Simulation summary

Q: What does r²SCAN+rVV10 give for the (0001) facet of AlSi3C3NF (P-3m1, no. 164)?
A: The E_vac − E_CBM (semilocal DFT) is 8.44 eV and the ionization energy (IE) calculated with a semilocal XC functional is 9.62 eV.

Task: estimate the r2SCAN result for ThCoC2 (Amm2, no. 38).
Answer: calculated band gap 0.00 eV
In experiments on ThCoC2 (Amm2), the band gap is 0 eV (a metal, no gap).

Task: estimate the r²SCAN+D4 result for Si3SbAs3 (C2/m, no. 12).
Answer: shear modulus of elasticity 20 GPa and Young's modulus of elasticity 48 GPa

Task: estimate the r2SCAN result for Cu4WO5 (I4, no. 79).
Answer: average volume per atom 13.0 Å³ per atom

Q: What does a search for surface states (r²SCAN) give for ZnAl2As2Te (Cmc21, no. 36)?
A: The calculated band gap of the surface at the semilocal level is 1.91 eV.

Q: What does r2SCAN give for the (021) surface of W2NiRhB2 (Pmn21) (no spin)?
A: The surface energy per unit area is 3.12 J/m^2.

Task: estimate the r²SCAN+rVV10 result for RbAlCl4 (Pnma, no. 62).
Answer: calculated band gap 6.13 eV

Task: estimate the PBEsol result for CsNi3Ge2Si2 (R-3m, no. 166).
Answer: net magnetic moment μ 0.00 Bohr magnetons per atom